[AMSET (on r²SCAN's bands)] Zn2SiTe4 (I-42m): μe in the photovoltaic cell = 67.2 cm² V⁻¹ s⁻¹, hole mobility in the cell = 52.4 cm² V⁻¹ s⁻¹
[DFT-PBEsol] Ag6ZnAl (P-6m2), compare: mixture: GGA-PBEsol atomic volume = 16.07 Å3/atom, energy of formation ΔEf (GGA-PBEsol) = -0.070 eV per atom
[r²SCAN+rVV10] anorpiment (arsenic trisulfide), (001) surface: ionization energy = 5.79 eV
[r²SCAN, for its lowest face] NaCl-type thorium monocarbide: E_surf = 0.88 J/m2, work function = 2.86 eV
[DFT-r2SCAN] Hf4AlC3 (P63/mmc): bulk elastic modulus = 178 GPa
[DFT-r2SCAN] Cu3NiCr8S16 (10-11) surface (R3m): surface energy γ = 0.84 J/m2
[diffusion Monte Carlo on cohesion (with LDA's fixed nodes, against r²SCAN+rVV10)] Te4O9 (R-3): cohesive energy correction ΔE_coh from diffusion quantum Monte Carlo = -0.37 eV per atom
[the RPA on a second structure type (on r²SCAN's orbitals)] antifluorite K2O (Fm-3m): ΔE_RPA (rutile − this phase) = 72 meV atom⁻¹, absolute value of the energy difference ΔE with respect to the rutile-type polymorph in the random-phase approximation = 72 meV atom⁻¹
[DFT-r2SCAN] Sc5Te3 (P63/mcm): maximum on-site magnetic moment = 0.20 Bohr magnetons, saturation magnetic polarisation Js = 0.00 T, abs(P(EF)) = 0.00 %, energy change from FM to the most stable non-FM ordering = -7 meV per magnetic atom
[DFT-r2SCAN] CaAl9ZrO15(BO3) (P63/m): formation energy per atom = -3.33 eV per atom
[r²SCAN+rVV10] ordered Ba0.5Ca0.5Te2 (102) surface (P4/nbm): surface energy γ = 0.55 J/m2
[DFT-HSE06] wurtzite boron phosphide: computed direct gap Eg^dir = 3.62 eV; vs measured: BP (F-43m): smallest direct gap 4.25 eV (film, photo- and electroreflectance)
[DFT-r2SCAN] Fe2Al9 (11-1) surface (P21/c): surface energy γ = 1.36 J/m2
[DFT-HSE06] Cs2HfS3 (Cmcm): computed E_gap = 2.98 eV
[DFT-HSE06] Sr2CdAs2 (Cmc21): net magnetization = 0.00 μ_B/atom
[DFT-r2SCAN] Cd2ZnSe3 (Cmc21): formation energy per atom = -0.79 eV per atom